Computed values

Compound & Symmetry & System & Functional & Result & observed \\
\hline
orthorhombic CdZnGeO$_{4}$ & Imma & +1% biaxial strain parallel to (010) & PBEsol & conduction-band effective mass 0.19 m0 & - \\
monoclinic ZrTi$_{5}$N$_{6}$ & C2/m & uniaxially strained by +0.5% along [100] & PBEsol & largest N–ligand distance in the first coordination shell 2.199 Å; mean strain normal to the load axis -0.120 % & - \\
Na2SrV4O12 & P4/nbm & -3% uniaxial strain along [110] & PBEsol & cell volume per atom 14.5 Å³/atom & unstrained Na2SrV4O12 (P4/nbm): volume 14.77 Å³/atom (diffraction) \\
4H-germanium & P6$_{3}$/mmc & shear strain of +3.38% between the [1$\bar{1}$00] and [0001] directions & PBEsol & strain energy 3.089 meV/atom; shearing stress (τ) 1.302 GPa & - \\
t-zirconium dioxide & - & +3.6% biaxial strain parallel to (001) & PBE & strain energy 44.97 meV/atom; ⟨σ$_{∥}$⟩ (tension positive) 16.77 GPa & - \\
InAlSb2 & P-4m2 & +1.5% shear strain between [001] and [110] & PBE & conduction-band effective mass 0.05 m0 & - \\
trigonal beryllium chloride & P$\bar{3}$m1 & uniaxially strained by +1.6% along [1$\bar{1}$00], zero transverse strain & LDA & theoretical band gap 6.00 eV & - \\
W2GeSi3 & Amm2 & +0.8% biaxial strain in the (001) plane & PBEsol & largest W–ligand distance in the first coordination shell 2.689 Å; (001) out-of-plane strain -0.307 % & - \\
dhcp aluminum & - & - & WC & cell volume per atom 16.3 Å³/atom & Al (Fm-3m): volume 16.60 Å³/atom (diffraction) \\
rhombohedral ordered Zn$_{0.5}$Cd$_{0.5}$SnO$_{3}$ & R3 & - & MACE-MPA-0 (machine-learned potential) & lowest optical-branch frequency at the BZ center (negative for an imaginary mode) 101.1 1/cm & - \\
rhombohedral boron subphosphide & R$\bar{3}$m & - & PBEsol & low-frequency dielectric constant 7.9 & - \\
Mg4SnSiO8 & P3m1 & +1% uniaxial strain along [0001] & PBEsol & cell parameter a 6.008 Å; cell parameter along the c axis 5.075 Å; density ρ 3.893 g cm⁻³; average nearest-neighbour interatomic distance 1.866 Å; d$_{min}$(Si–first shell) 1.659 Å; largest Si–ligand distance in the first coordination shell 1.666 Å & - \\